{"compound": "AlB2-type ErSi2", "method": "r2SCAN+rVV10", "average volume per atom [Å³/atom]": 18.3}
{"compound": "calcite-type MgCO3", "experiment": "bulk modulus 112 GPa (magnesite, isothermal)", "method": "PET-OMAD, Reuss's bound at 300 K, on a structure that the potential relaxed and DFT didn't", "bulk modulus K [GPa]": 98}
{"compound": "GdB6", "space_group": "Pm-3m, no. 221", "method": "r2SCANh", "calculated VBM–CBM gap [eV]": 0.00}
{"compound": "L12 Rh3Th", "method": "r2SCAN", "cohesive energy [eV atom⁻¹]": 6.30}
{"compound": "Li2MoO6Te", "space_group": "P21/c, no. 14", "experiment": "volume 12.17 Å³/atom (293 K, diffraction)", "method": "vdW-DF2", "average volume per atom [Å³/atom]": 13.2}
{"compound": "CoF2", "space_group": "P42/mnm, no. 136", "experiment": "shear modulus 39.2 GPa (single crystal, Voigt-Reuss-Hill average of measured single-crystal constants), Poisson's ratio 0.347 (rutile, 298 K, Hill average from single-crystal elastic constants, ultrasonic pulse)", "method": "PBE0", "isotropic shear modulus [GPa]": 30.7, "polycrystalline Young's modulus E [GPa]": 84.2, "effective isotropic Poisson ratio": 0.371, "stiffness matrix element C11 [GPa]": 117, "stiffness matrix element C12 [GPa]": 107, "stiffness matrix element C13 [GPa]": 86.9}
{"compound": "WOCl4", "space_group": "I4, no. 79", "method": "BLYP", "remark": "the highest of several in any direction", "LO phonon frequency at Γ [cm⁻¹]": 866}
{"compound": "AuI", "space_group": "P42/ncm", "experiment": "formation enthalpy 0.2 kcal/mol (298 K)", "method": "HSE06+D3", "formation energy from the elements [eV atom⁻¹]": 0.02}
{"compound": "InI", "space_group": "Cmcm", "experiment": "volume 37.35 Å³/atom (diffraction)", "method": "rev-vdW-DF2", "average volume per atom [Å³/atom]": 37.0}
{"compound": "Mn2BaAs2", "space_group": "I4/mmm, no. 139", "method": "PBE", "remark": "in its own antiferromagnetic order", "magnetization M [μB per atom]": 0.00}
{"compound": "xenotime TmPO4", "experiment": "bulk modulus 144 GPa (zircon, 300 K, high-pressure XRD)", "method": "optB88-vdW", "bulk modulus K [GPa]": 158}
{"compound": "skutterudite IrSb3", "experiment": "volume 24.76 Å³/atom (diffraction)", "method": "RPBE", "average volume per atom [Å³/atom]": 26.4}
{"compound": "ZnCr2Se4", "space_group": "Fd-3m", "experiment": "saturation moment per atom 0.8571 μB (spinel, 2 K, magnetisation)", "method": "BLYP", "magnetization M [μB per atom]": 0.86}
{"compound": "Pt3Ho", "space_group": "Pm-3m, no. 221", "experiment": "volume 16.71 Å³/atom (diffraction)", "method": "r2SCAN0", "average volume per atom [Å³/atom]": 16.6}
{"compound": "FeTi", "space_group": "Pm-3m, no. 221", "experiment": "volume 13.18 Å³/atom (diffraction)", "method": "BEEF-vdW", "average volume per atom [Å³/atom]": 12.9}
{"compound": "Mo2N", "space_group": "I41/amd", "method": "rev-vdW-DF2", "magnetization M [μB per atom]": 0.00}
{"compound": "spinel MnCr2S4", "space_group": "Fd-3m", "experiment": "a = 10.129 Å (spinel)", "method": "MS2", "length of lattice vector a [Å]": 10.078}
{"compound": "ZnCs2Ge3Te8", "space_group": "P212121, no. 19", "method": "RPBE", "remark": "it relaxed far from the starting structure", "formation energy from the elements [eV atom⁻¹]": -0.45}
{"compound": "T′-phase CuNd2O4", "experiment": "volume 13.45 Å³/atom (20 K, diffraction)", "method": "LDA", "average volume per atom [Å³/atom]": 13.0}
{"compound": "Al20V2La", "space_group": "Fd-3m, no. 227", "experiment": "volume 16.99 Å³/atom (293 K, diffraction)", "method": "BLYP", "average volume per atom [Å³/atom]": 17.6}
{"compound": "orthorhombic FeYO3", "method": "LDA", "remark": "without LO-TO splitting", "maximum zone-center phonon frequency (no LO-TO splitting) [cm⁻¹]": 632}
{"compound": "rhombohedral CsGeBr3", "space_group": "R3m", "experiment": "a = 7.899, c = 9.998 Å (powder X-ray diffraction)", "method": "r2SCAN", "length of lattice vector a [Å]": 7.944, "lattice constant c [Å]": 10.102}
{"compound": "NaAsS2", "space_group": "P21/c", "method": "PBEsol", "length of lattice vector a [Å]": 5.812, "cell length b [Å]": 11.325, "lattice constant c [Å]": 5.506, "lattice parameter β [°]": 91.55}
{"compound": "Sn2Rh", "space_group": "I4/mcm, no. 140", "experiment": "volume 19.37 Å³/atom (diffraction)", "method": "RPBE", "average volume per atom [Å³/atom]": 20.7}